Compound	Symmetry	Case	Method	Remark	Result	expt.
monoclinic GaAl3As3Sb	#8	-0.5% biaxial strain parallel to (100)	r2SCAN+rVV10	-	calculated band gap 1.14 eV	-
tetragonal GaAlPSb	#115	-	HSE06	-	calculated smallest direct gap 1.048 eV	-
1T-HfTe2	P-3m1	at 1 GPa	r2SCAN+D3(BJ)	without LO-TO splitting	highest Γ-point phonon frequency 186 cm⁻¹	-
cubic La3InS	#221	-	SCAN	-	enthalpy of formation -1.13 eV per atom	-
monoclinic InGaAlVAs4	#6	+0.8% axial strain in the [100] direction	PBEsol	-	average volume per atom 24.0 Å^3/atom	-
trigonal InSbTeO6	#149	-	LDA	doubtful: it relaxed to a cell whose proportions differ from the given one's by over 8%	calculated band gap 0.00 eV	-
hexagonal AgAuAl2O4	#187	+1% axial strain in the [0001] direction	r2SCAN	-	softest optical mode frequency at q = 0 (negative if unstable) 58.36 cm⁻¹; κ_l,avg (300 K) 34.44 W/mK; phonon thermal conductivity perpendicular to the c-axis at 300 K 39.46 W/mK; c-axis phonon thermal conductivity κ_ph at T = 300 K 24.40 W/mK; average κ_L at 300 K (isotopically pure) 34.68 W/mK	-
orthorhombic InGa2Al2P5	#44	-	PBEsol	-	longitudinal wave velocity of the polycrystalline aggregate 6.244 km/s; transverse wave speed c_T in a polycrystalline solid 3.511 km/s; Debye temperature (elastic) 420.0 K	-
BaSrAg2Sb2	P-3m1	-	PET-OMAD-S (machine-learned potential)	without LO-TO splitting	highest Γ-point phonon frequency 155 cm⁻¹	-
tetragonal Nb3Mo2Pd	#123	-	PBEsol	-	average volume per atom 16.3 Å^3/atom	-
rhombohedral caesium niobate (CsNbO3)	#160	-	LDA	doubtful: the cell is unstable against strain in DFT	stiffness matrix element C11 191.5 GPa; stiffness matrix element C12 64.34 GPa; stiffness matrix element C13 31.48 GPa; stiffness matrix element C33 203.1 GPa; stiffness matrix element C44 16.50 GPa; polycrystalline shear modulus in the Voigt-Reuss-Hill approximation 38.56 GPa	-
CoAu3	P4/mmm	-	PBEsol	not the ground state	stiffness matrix element C12 140.2 GPa; stiffness matrix element C13 162.4 GPa; stiffness matrix element C33 191.9 GPa; stiffness matrix element C44 46.09 GPa; highest spin moment of any atom 1.815 Bohr magnetons; Poisson's ratio ν_H in the Hill approximation 0.403	-
cubic Sr2ScAlO6	#225	-	PBEsol	-	average volume per atom 12.1 Å^3/atom	-
Zr4InB2S	P-6m2	-	r2SCAN	-	average volume per atom 18.2 Å^3/atom	-
TiSeTe	C2/m	-	r2SCAN+rVV10+SOC	-	calculated band gap 0.00 eV	-
MgTa2Sn	P4/mmm	-	PET-MAD-S 1.6 (machine-learned potential)	-	stiffness matrix element C11 171.1 GPa; stiffness matrix element C12 184.0 GPa; stiffness matrix element C13 73.89 GPa; stiffness matrix element C33 229.5 GPa; stiffness matrix element C44 78.64 GPa	-
LaIn2AuO6	P-1	-	r2SCAN	-	low-frequency dielectric constant 14.5	-
tetragonal Fr2K2OCl2	#139	-	optPBE-vdW	-	electron effective mass m* 0.35 m0	-
cubic tetranickel nitride	-	+2.4% biaxial strain parallel to (001)	MS-B86bl	doubtful: the cells may be in different spin or electronic states, so their differences needn't come from the stated change	density of electronic states g(E) within roughly 0.2 eV on either side of the Fermi level 1.365 states/eV per atom; spin polarization near E_F -50.56 %; highest spin moment of any atom 0.805 Bohr magnetons	-
monoclinic In3PS3	#8	-	PBEsol	without LO-TO splitting	highest Γ-point phonon frequency 348 cm⁻¹	-
trigonal Ca5MgTe6	#157	-	optB88-vdW	doubtful: it includes the strain energy of another functional's geometry	enthalpy of formation -1.50 eV per atom	-
CrB-type nickel monoboride	-	-	MVS	-	density of electronic states g(E) within roughly 0.2 eV on either side of the Fermi level 0.282 states/eV per atom; average Fermi velocity 4.614 10⁵ m/s	-
rhombohedral VSn2S3Se3	#146	+2.4% biaxial strain in (0001), no Poisson relaxation	r2SCAN+D3(BJ)-ATM+SOC	-	calculated band gap 0.00 eV	-
monoclinic In4PN2Sb	#6	-	LDA	doubtful: it includes the strain energy of another functional's geometry	enthalpy of formation 0.00 eV per atom	-
orthorhombic La2CuAl	#25	-	PBEsol	without LO-TO splitting	highest Γ-point phonon frequency 249 cm⁻¹	-
tetragonal BaBiO2Br	#107	-	r2SCAN+D3(BJ)	without LO-TO splitting	highest Γ-point phonon frequency 422 cm⁻¹	-
rhombohedral Mg4Te5O3	#146	-	PBEsol	-	enthalpy of formation -1.00 eV per atom	-
monoclinic Hf2TiMoN4	#10	-	r2SCAN	-	mean bond length between the Mo site and its 6 nearest neighbours 2.238 Å	-
orthorhombic Cd2HgSe3	#44	-	HSE06	-	calculated smallest direct gap 0.919 eV	-
cubic mercuric telluride (HgTe)	#216	-	PBEsol+D3(BJ)	-	average volume per atom 33.3 Å^3/atom	volume = 34.01 Å³/atom (diffraction)
trigonal HgZn3Se4	#156	-	r2SCAN	-	ρ_calc 6.083 g/cm^3; average nearest-neighbor distance 2.478 Å; a-axis lattice constant 4.075 Å; cell length c 13.53 Å; mean bond length between the Se site and its 4 nearest neighbours 2.513 Å	-
tetragonal Hf2Te	#139	lattice fixed to that of Ti2Te	AM05	-	density of electronic states g(E) within roughly 0.2 eV on either side of the Fermi level 0.647 states/eV per atom; average Fermi velocity 5.586 10⁵ m/s	-